Computed values

Compound & Space group & System & Functional & Remark & Result & experiment \\
\hline
ferroelectric LiTaO3 & R3c & - & DFT (r2SCAN) & - & e-ph coupling parameter for 0.1 excess electrons per atom using the r²SCAN functional 0.36; logarithmic average phonon frequency ω$_{log}$ at a doping of 0.1 electrons per atom in r2SCAN 33.0 meV; r2SCAN superconducting transition temperature from anisotropic theory with 0.1 added electrons per atom 0.8 K; r2SCAN superconducting transition temperature at a doping of 0.1 electrons per atom 0.7 K & - \\
Pr2PbSe4 & No. 122 & - & hybrid DFT (HSE06) & - & formation enthalpy -1.70 eV atom⁻¹ & - \\
βII-lithium iron orthosilicate & - & - & DFT (r2SCAN) & - & incompressibility 98 GPa & - \\
tantalum aluminum carbide (Ta$_3$AlC) & Cmcm, #63 & - & r2SCAN+rVV10 & - & volume per atom 14.7 Å³/atom & - \\
Sr3Cu4Sb4 & C2/m & - & DFT (r2SCAN) & - & crystal density 6.15 g/cm^3; energy relative to the most stable decomposition products 37 meV per atom; E$_{coh}$ per atom 3.47 eV atom⁻¹; DOS at the Fermi level 0.15 per eV per atom & - \\
tantalum vanadium germanide (Ta$_2$V$_3$Ge) & P6$_3$/mmc, #194 & (11$\bar{2}$0) surface & DFT (r2SCAN) & - & workfunction 3.75 eV & - \\
MnV$_2$TeO$_7$ & P$\bar{1}$, #2 & - & DFT (r2SCAN) & - & volume per atom 13.0 Å³/atom & volume = 13.02 Å³/atom (295 K, diffraction) \\
Ga3AlO6 & P-1 & - & DFT (r2SCAN) & - & lattice thermal conductivity along the a axis at 300 K from the Boltzmann transport equation with r2SCAN 17.32 W/m-K; κ$_L$ along b at 300 K (r2SCAN, phonon BTE) 13.85 W/m-K; κ$_L$ along c at 300 K (r2SCAN-BTE) 16.81 W/m-K; phonon mean-free-path at a normalised accumulated thermal conductivity of 0.5 at 300 K (Peierls–Boltzmann equation, r²SCAN) 100.6 nm; mean κ$_{lat}$ at 300 K with no phonon–isotope scattering (r2SCAN phonon BTE) 15.85 W/m-K; τ$_{4ph}$⁻¹/τ$_{tot}$⁻¹ for heat-carrying modes (r2SCAN-BTE, T = 300 K) 3.5 % & - \\
Sm2Tc3Si4 & P21/c & - & DFT (r2SCAN) & - & formation enthalpy -0.69 eV atom⁻¹ & - \\
barium bismuth oxide (Ba$_5$Bi$_3$O) & I4/mcm, #140 & - & DFT (r2SCAN) & - & volume per atom 39.3 Å³/atom & - \\
fluorite-type platinum dialuminide & - & - & DFT (r2SCAN) & - & magnetic moment 0.00 μ_B/atom & - \\
GeSiSe$_3$(100) surface & P2$_1$/c, #14 & - & r2SCAN+D4 & - & ionization potential (IP) 5.53 eV & - \\
Sc$_4$BS$_3$ & R$\bar{3}$m, #166 & - & DFT (r2SCAN) & the magnetic order is undecided & magnetic moment 0.00 μ_B/atom & - \\
lanthanum zinc telluride (La$_4$ZnTe$_3$) & Cmmm, #65 & (201) surface & DFT (r2SCAN) & - & workfunction 2.95 eV & - \\
CuGa$_2$AsTe$_2$ & I$\bar{4}$m2, #119 & - & Boltzmann equation in r2SCAN+rVV10 & - & r2SCAN BTE coherent share of κ$_{lat}$ at 300 K 0.39 %; highest-to-lowest directional ratio of lattice thermal conductivity κ$_l$ at 300 K obtained by solving the BTE with r2SCAN force constants 1.62; 300 K lattice thermal conductivity (LTC) in the lowest-κ direction from r2SCAN Boltzmann transport calculations 9.85 W/m-K; average relative linewidth ⟨Γ/ω⟩ at 300 K from the r2SCAN phonon Boltzmann equation 0.73 %; Tr(κ$_L$)/3 at 300 K from DFT (r2SCAN) and the Boltzmann transport equation 13.92 W/m-K; direction-averaged lattice thermal conductivity κ$_L$ for 20 nm grains at 300 K from dispersion-corrected r2SCAN 3.14 W/m-K & - \\
strontium yttrium scandium telluride (SrYScTe$_4$) & Pnma, #62 & - & an independent-particle absorption spectrum (r2SCAN, shifted to HSE06's gap) & - & calculated offset of the absorption edge above E$_g$ 0.61 eV; optical birefringence at 589 nm 0.371; n at 589 nm 3.54 & - \\